First-principles data

hybrid DFT (HSE06) predicts that trigonal ordered W$_{0.5}$Mo$_{0.5}$Se$_{1.5}$Te$_{0.5}$ (space group P3m1, trigonal) has a computed lowest direct bandgap of 1.881 eV.
DFT (LDA) predicts that rhombohedral ScInO$_3$ (space group R32, rhombohedral) has a computed lowest direct bandgap of 3.102 eV.
hybrid DFT (HSE06) gives Si2GeSn (space group P-4m2) (-0.75% biaxial strain in the (001) plane) a computed lowest direct bandgap of 0.847 eV.
HSE06@PBE gives monoclinic aluminum orthotantalate (AlTaO$_4$) (space group C2/m, monoclinic) (-1.5% uniaxial strain along [010]) a computed lowest direct bandgap of 6.293 eV.
HSE06@PBE predicts that B3P2As (space group I-4m2) (+0.5% uniaxial strain along [100]) has a computed lowest direct bandgap of 1.803 eV.
HSE06@PBE predicts that Ga2AlSb3 (space group Cm) has a computed lowest direct bandgap of 0.859 eV.
HSE06@PBE predicts that orthorhombic AuK$_2$F$_5$ (space group Cmcm, orthorhombic) has a computed lowest direct bandgap of 2.799 eV.
DFT-PBEsol gives rhombohedral GaInO$_3$ (space group R32, rhombohedral) a computed lowest direct bandgap of 1.515 eV. Experiment gives GaInO3 (β-Ga2O3 type, C2/m) a band gap of 3.3 eV (approximate).
GLLB-SC predicts that monoclinic NbTaO$_5$ (space group Cm, monoclinic) (-2.25% biaxial strain in the (001) plane, other dimensions held) has a computed lowest direct bandgap of 5.552 eV.
MS2 gives monoclinic Mg$_5$PbS$_3$Se$_3$ (space group Cm, monoclinic) (at 2 GPa) a computed lowest direct bandgap of 2.610 eV.
rSCAN gives TaSbO5 (space group I4mm) a computed lowest direct bandgap of 2.567 eV.
PBE+U gives cubic HfO2 (space group Fm-3m) a computed lowest direct bandgap of 3.816 eV. Measurements on HfO2 (phase not stated) find a smallest direct gap of 5.9 eV.
PBE0@PBE predicts that α-caesium antimony chloride (space group P321, trigonal) (-0.75% biaxial strain in the (11-20) plane) has a computed lowest direct bandgap of 3.836 eV. In the lab, unstrained Cs3Sb2Cl9 (orthorhombic beta phase, Pnma) shows an optical gap of 2.98 eV (UV-vis diffuse reflectance).
DFT (r2SCAN) gives monoclinic AlB$_5$P$_6$ (space group Cm, monoclinic) (-1.6% uniaxial strain along [100]) a computed lowest direct bandgap of 1.591 eV.
DFT-PBE predicts that ZrSiO4 (space group P2) has a computed lowest direct bandgap of 4.789 eV.
DFT-PBEsol gives trigonal ordered Cd$_{0.5}$Zn$_{0.5}$S (space group P3m1, trigonal) (+2% biaxial strain in the (0001) plane) a computed lowest direct bandgap of 1.278 eV.
DFT (LDA) gives Mo2S3Te (space group Pmn21) a computed lowest direct bandgap of 0.639 eV.
r2SCAN+rVV10 predicts that orthorhombic ordered Sc$_{0.4}$In$_{0.2}$Ga$_{0.4}$N (space group Immm, orthorhombic) (on the lattice of Sc2InAl2N5) has a computed lowest direct bandgap of 2.014 eV.
hybrid DFT (HSE06) predicts that a freestanding sheet of divanadium pentoxide (V$_2$O$_5$) (+3% uniaxial strain along a shortest lattice vector) has a computed lowest direct bandgap of 3.930 eV.
DFT (LDA) predicts that rhombohedral ordered In$_{0.5}$Ga$_{0.5}$Se (space group R3m, rhombohedral) has a computed lowest direct bandgap of 0.242 eV.
DFT-PBEsol predicts that rhombohedral Mg$_2$AsI (space group R3m, rhombohedral) (-1.5% biaxial strain in the (0001) plane) has a computed lowest direct bandgap of 0.682 eV.
HSE06@PBE predicts that monoclinic GeSi$_2$O$_6$ (space group C2, monoclinic) (+1.6% biaxial strain in the (100) plane, other dimensions held) has a computed lowest direct bandgap of 6.836 eV.
HSE06@PBE gives KYSn2O6 (space group Amm2) a computed lowest direct bandgap of 3.983 eV.
WC predicts that rhombohedral Tl$_3$SbS$_3$ (space group R3m, rhombohedral) has a computed lowest direct bandgap of 1.161 eV.
DFT-PBE gives trigonal RbCs$_2$Ge$_3$I$_9$ (space group P-3m1, trigonal) (on the lattice of Cs2RbSn3I9) a computed lowest direct bandgap of 1.040 eV.
HSE06@PBE predicts that Zr3Si3N8 (space group R3) (+1.6% uniaxial strain along [0001]) has a computed lowest direct bandgap of 3.781 eV.
HSE06@PBE predicts that BaSrZr2O6 (space group Fm-3m) (+1.6% biaxial strain in the (111) plane) has a computed lowest direct bandgap of 4.920 eV.
HSE06+D3(BJ)-ATM predicts that rhombohedral TaBiBa$_2$O$_6$ (space group R-3, rhombohedral) has a computed lowest direct bandgap of 3.609 eV. Experimentally, TaBiBa2O6 (R-3) has a band gap of 3.2 eV (film, 40 nm, optical absorption).
HSE06@PBE predicts that wurtzite aluminium antimonide (-4.5% biaxial strain in the (0001) plane) has a computed lowest direct bandgap of 1.853 eV. In experiments on unstrained AlSb (F-43m), the smallest direct gap is 2.22 eV (300 K).
hybrid DFT (HSE06) predicts that rhombohedral ordered CdSn$_{0.5}$Ge$_{0.5}$O$_3$ (space group R3, rhombohedral) has a computed lowest direct bandgap of 2.558 eV.
HSEsol predicts that trigonal ordered WSe$_{0.25}$Te$_{1.75}$ (space group P3m1, trigonal) has a computed lowest direct bandgap of 0.994 eV.
hybrid DFT (HSE06) predicts that Ti2SiGeO8 (space group Imm2) (-3% biaxial strain in the (001) plane) has a computed lowest direct bandgap of 3.275 eV.